First-principles data

* NbMo2CrN4 (P2/m, no. 10), +0.75% strain applied along the [100] axis: DFT (PBEsol) density of states within about 0.2 eV of the Fermi level 0.531 states/eV per atom, spin polarisation near the Fermi level -5.54 %, energy relative to the unstrained cell 0.730 meV/atom, uniaxial stress, positive in tension 3.394 GPa
* ordered In0.5Ga0.5P0.5Sb0.5 (P3m1, no. 156), biaxially strained by +0.8% in the (0001) plane: WC density of states within about 0.2 eV of the Fermi level 0.161 states/eV per atom, mean Fermi velocity 3.410 10⁵ m/s
* BaTi3O6 (P4/mmm, no. 123): MACE-MPA-0 (machine-learned potential) elastic constant C11 257.5 GPa, elastic constant C12 167.2 GPa, elastic constant C13 103.6 GPa, elastic constant C33 283.4 GPa, elastic constant C44 -10.89 GPa
* Li2CaSiO4 (I-42m, no. 121), at 10 gigapascals: DFT (PBEsol) change in volume -8.310 %
* Heusler MnFe2Si: DFT (PBE) density of states within about 0.2 eV of the Fermi level 0.995 states/eV per atom, mean Fermi velocity 1.296 10⁵ m/s, spin polarisation near the Fermi level 98.43 %, largest spin moment on one atom 2.355 μB
* ordered SnS0.75Se0.25Te (P3m1, no. 156): DFT (r2SCAN) (remark: doubtful: the average over energy may be far from the value at the Fermi level itself, and can even change the other way) density of states within about 0.4 eV of the Fermi level 0.317 states/eV per atom
* Mg2ScPO2 (I4/mmm, no. 139), at 16 gigapascals: DFT (r2SCAN) volume 12.2 Å³/atom
* OsCoSb4 (P2/m), +2% biaxial strain in the (001) plane, other dimensions held: DFT (PBE) (remark: doubtful) density of states within about 0.2 eV of the Fermi level 0.207 states/eV per atom
* 4H-GeC (P63mc), started as P63mc (form 2): DFT (PBEsol) volume 11.9 Å³/atom
* cubic Sb2O3: HSE06@PBE computed band gap 4.05 eV; vs experiment: band gap = 4.2 eV (senarmontite)
* zincblende Si0.5Ge0.5: DFT (PBEsol) volume 21.5 Å³/atom
* MgZrN2 (Ima2, no. 46): HSE06@PBE computed smallest direct gap 1.201 eV
* anatase-type SnO2 (I4_1/amd, no. 141), biaxially strained by +1.2% in the (001) plane: HSE06@PBE computed smallest direct gap 3.631 eV; vs experiment: unstrained SnO2 (rutile, P42/mnm): band gap = 3.8 eV (powder, UV-vis-NIR diffuse reflectance)
* TiVMoSi6 (P2, no. 3): PET-MAD-S 1.6 (machine-learned potential) formation energy -0.47 eV/atom
* HfTi6C7 (R-3m, no. 166): GFN1-xTB (tight binding) volume 10.1 Å³/atom
* α-Pt2Si, biaxially strained by +2.4% in the (110) plane: WC computed band gap 0.00 eV
* hexagonal diamond Si (P6_3/mmc, no. 194), biaxially strained by +0.5% in the (10-10) plane: LAK energy relative to the unstrained cell 0.722 meV/atom, mean in-plane stress, positive in tension 1.159 GPa
* Fe7W (Im-3m, no. 229): DFT (r2SCAN) net magnetic moment 1.88 μB/atom
* rhombohedral BaTiO3 (R3m, no. 160): DFT (r2SCAN) volume 13.0 Å³/atom; vs experiment: volume = 12.84 Å³/atom (diffraction)
* AgCu5Cl6 (P3m1, no. 156): GFN1-xTB (tight binding) mean electron effective mass 0.51 m_e
* ordered Mg0.6Zn0.4O (R-3m, no. 166): r2SCAN+D3(BJ) formation energy -2.45 eV/atom
* Sn3PbSe2Te2 (I4/mmm, no. 139), biaxially strained by +3% in the (001) plane: DFT (LDA) (remark: doubtful: the k-mesh, or the interpolation on it, may be too coarse) lattice constant c 12.17 Å, mean distance to the nearest neighbour 3.034 Å, shortest distance from Se to its first shell of neighbours 3.042 Å
* ordered Hg0.5Cd0.5Te (P-4m2, no. 115), in the unit cell of HgZnTe2: DFT (r2SCAN) computed band gap 0.45 eV
* ordered PbZr0.5Ti0.5O3 (Pmm2, no. 25), biaxially strained by -0.5% in the (001) plane: DFT (PBEsol) lattice constant a 3.987 Å, lattice constant b 7.893 Å, lattice constant c 4.311 Å, density 7.950 g/cm³, mean distance to the nearest neighbour 2.029 Å, shortest distance from Pb to its first shell of neighbours 2.471 Å